First-principles data

| compound | space group | system | functional | remark | result | expt. |
|---|---|---|---|---|---|---|
| ordered In0.25Al0.75P0.75Sb0.25 | P3m1 | - | rev-vdW-DF2 | - | conduction-band effective mass 0.16 m_e | - |
| ordered CsSbS0.5Te1.5 | P1 | - | HSE06 hybrid DFT | doubtful: it includes the strain energy of another functional's geometry | formation energy -0.6 eV atom⁻¹ | - |
| Hf2CN4 | P-3m1 | uniaxially strained by +2% along [0001] | vdW-DF-cx | - | volume 12 Å³/atom | - |
| CsZn4P3 | P4/mmm | uniaxially strained by -1.2% along [001] | r2SCAN meta-GGA | - | theoretical min. direct gap 0.311 eV | - |
| Cu5Sn | F-43m | - | WC | - | volume 13 Å³/atom | - |
| orthorhombic perovskite MgTiO3 | Pnma | - | HSE06 hybrid DFT | - | formation energy -3.0 eV atom⁻¹ | MgTiO3 (R-3): formation enthalpy = -1570 kJ/mol, or -3.26 eV/atom (298 K, Kubaschewski's thermochemical tables) |
| BaPtCu | P-6m2 | - | BLYP | - | theoretical bandgap 0.0 eV | - |
| WCoIr | Imm2 | - | WC | - | density of states within about 0.2 eV of the Fermi energy 1.052 states/eV per atom; Fermi-surface average of v_F 3.128 10⁵ m/s; electron spin polarization in an energy window around E_F -32.62 %; largest local spin magnetic moment μ_spin 0.910 Bohr magnetons | - |